barium monoselenide (BaSe) (No. 194) by PBEsol -> average volume per atom 34.6 A^3/atom [expt.: BaSe (Fm-3m): volume = 35.94 Å³/atom (diffraction)]
Sn4Ge3Si3 (No. 44) by GFN1-xTB (tight binding) -> average volume per atom 26.7 A^3/atom